A neutral Al vacancy in In2GaAlN4 (P3m1) (32-atom cell) was studied in PBE, where its M$_{tot}$ per cell equals 2.911 μ_B and its maximum atom-resolved spin moment equals 0.449 μ_B. Within r2SCAN+D3(BJ), the neutral bismuth vacancy (VBi) (site 3 of 3) in nevskite (BiSe) (P$\bar{3}$m1, no. 164) (supercell of 36 atoms) is found to have an avg. 1NN radial relaxation around the defect (+ outward, − inward) of 0.131 Å and a largest atomic shift in the host crystal of 0.211 Å. The neutral sulfur vacancy (VS) (site 2 of 3) in a sheet of S$_{8}$SiSn$_{3}$ (supercell of 24 atoms) was studied in rev-vdW-DF2 (remark: doubtful), where its VBM depth below vacuum equals 6.08 eV. In the lab, TiO2 (rutile, P42/mnm) shows a mean surface energy of 2.2 J/m² (anhydrous surface). Within Buckingham (force field), the (010) surface of TiO2 (Pnma) (5.7 Å film) is found to have a surface energy σ of 0.71 J/m^2. A 2D sheet of Cl$_{6}$CrV was studied in r2SCAN, where its work function equals 6.25 eV. Within PBEsol, CdO$_{8}$W$_{2}$Zn (P2, no. 3) is found to have a lattice constant a of 4.838 Å, a cell length b of 5.843 Å and a lattice parameter c of 5.004 Å. The (010) face of C$_{4}$HfNbTa$_{2}$ (C2/m, no. 12) (4.8 Å slab) was studied in r2SCAN, where its average distance from each atom to its closest neighbor equals 2.168 Å, its geometric slab thickness excluding atomic radii equals 3.221 Å and its shortest interatomic distance equals 2.115 Å. Within r2SCAN, the (101) face of CuO (P4$_{2}$/mmc, no. 131) (5.0 Å slab) is found to have a mean density of states in a window of roughly ±0.2 eV centred on E$_{F}$ of 0.559 states/eV per atom. The neutral indium vacancy (VIn) (site 5 of 5) in Al$_{3}$In$_{5}$P$_{8}$ (R3m, no. 160) (supercell of 48 atoms) was studied in PBEsol, where its M$_{tot}$ per cell equals 1.038 μ_B and its maximum atom-resolved spin moment equals 0.302 μ_B. When O2Si (phase not stated) is measured, the electron affinity is 0.9 eV. The (110) face of stishovite (O$_{2}$Si) (P4$_{2}$/mnm, no. 136) (5.9 Å slab) was studied in PBE+D3, where its electron affinity (EA) equals 4.17 eV. Within optB88-vdW, the (010) surface of Ti5Nb (Cm) (8.5 Å film) is found to have a work function of 3.60 eV. A (0001) film of TaSi2 (about 11 Å thick, with Mo for the outermost Ta) was studied in PBE, where its mean density of states in a window of roughly ±0.2 eV centred on E$_{F}$ equals 0.574 states/eV per atom. When ScAuSn (F-43m) is measured, a = 6.419 Å (diffraction). half-Heusler ScAuSn (F-43m) was studied in PBEsol, where its lattice constant a equals 6.420 Å, its calculated density equals 9.052 g cm⁻³, its average distance from each atom to its closest neighbor equals 2.780 Å and its shortest interatomic distance equals 2.780 Å. Within LDA, HgSe$_{3}$Sn (P3m1, no. 156) is found to have a mean density of states in a window of roughly ±0.2 eV centred on E$_{F}$ of 0.532 states/eV per atom. Within PBE, the (101) face of phi-AgIn$_{2}$ (11.1 Å slab) is found to have a work function of 3.97 eV. The neutral zirconium vacancy (VZr) in Li$_{2}$O$_{6}$TeZr (R3, no. 146) (supercell of 40 atoms) was studied in PBEsol, where its M$_{tot}$ per cell equals 4 μ_B and its maximum atom-resolved spin moment equals 0.523 μ_B. The (100) face of FeGe$_{2}$PdSr (I$\bar{4}$m2, no. 119) (8.5 Å slab) was studied in PBEsol, where its mean density of states in a window of roughly ±0.2 eV centred on E$_{F}$ equals 0.661 states/eV per atom, its DOS spin polarization near E$_{F}$ equals -17.58 % and its maximum atom-resolved spin moment equals 2.127 μ_B. The (100) face of C$_{5}$HfTa$_{4}$ (C2/m, no. 12) (18.3 Å slab) was studied in PBE (remark: doubtful: it includes the strain energy of another functional's geometry), where its surface energy σ equals 3.69 J/m^2. Within PBE, AgIO$_{3}$ (P6$_{3}$, no. 173) is found to have a one-third of the trace of the high-frequency dielectric tensor of 4.420, a long-wavelength index of refraction (isotropic average) of 2.102 and a birefringence n$_{∥}$ − n$_{⊥}$ relative to the optic axis of -0.251. Within r2SCAN, a 2D sheet of MoS$_{2}$Se$_{3}$TeW$_{2}$ is found to have a ΔE$_{mix}$ vs. isostructural 2D W$_{2}$MoS$_{3}$Se$_{3}$ and 2D W$_{2}$MoTe$_{3}$Se$_{3}$ of 9.067 meV/atom. Within PBE, a thin film exposing the (001) face of GeNi (approximately 9 Å thick, with Al on the outermost Ge sites) is found to have a work function of 4.01 eV. The (010) face of Al$_{4}$Cu (Immm, no. 71) (7.7 Å slab) was studied in PBEsol, where its work function equals 4.51 eV. AlN$_{2}$Sc (Pmn2$_{1}$, no. 31) was studied in PBEsol, where its calculated density equals 3.567 g cm⁻³, its average distance from each atom to its closest neighbor equals 1.966 Å, its lattice constant a equals 3.386 Å, its cell length b equals 6.096 Å and its mean Sc–neighbor distance (4 nearest neighbors) equals 2.122 Å. In experiments on AlO4Ta (C2/m), the volume is 11.73 Å³/atom (diffraction). Within PET-OMat-S (machine-learned potential), AlO$_{4}$Ta (C2/m, no. 12) is found to have a volume per atom of 12.1 Å³/atom.